Computed values

crystal & symmetry & system & functional & remark & result & lab value \\
\hline
Hf5Pd3 (110) & P4/mmm & 4.6 Å thick film & DFT-r2SCAN & - & mean distance to the nearest neighbour 2.678 Å; distance between the film's outermost nuclei 2.371 Å; shortest distance between two atoms 2.654 Å & - \\
Bi3GaO6 (001) & P21/c & 8.1 Å thick film & DFT-r2SCAN & - & surface energy 0.3 J/m² & - \\
F7InSc2 & Cmmm & - & DFT-r2SCAN & - & median energy of the optical transitions 8.803 eV & - \\
Pb5Se2Sn2Te5 & Cm & Sb atom occupying a Pb lattice site (SbPb) (site 5 of 5), 1 out of 15 & PET-OMat-S (machine-learned potential) & - & substitution energy 0.9 eV & - \\
rock-salt ZnO & Fm-3m & Pt substituting for Zn, 1 in 27 & DFT-r2SCAN & - & mean distance from the doped site to its 6 nearest neighbours 2.254 Å; change in volume per atom 1.518 % & - \\
ordered In0.5Ga0.5Sb (110) & Pmc21 & 7.7 Å thick film & SCAN+rVV10 & - & electron affinity 4.0 eV & - \\
Cl3LiZn & - & neutral Li monovacancy (VLi) in a sheet, 40-atom host supercell & HISS & doubtful & electron affinity 8.5 eV & - \\
tantalum pentoxide (Ta2O5) & Cmmm & Mo atom occupying a Ta lattice site (MoTa), Mo doping level: 8.33% & DD-RSH-CAM & doubtful & calculated widest gap near the Fermi level 3.318 eV & undoped Ta2O5 (Amm2): band gap = 4.0 eV (powder, diffuse reflectance) \\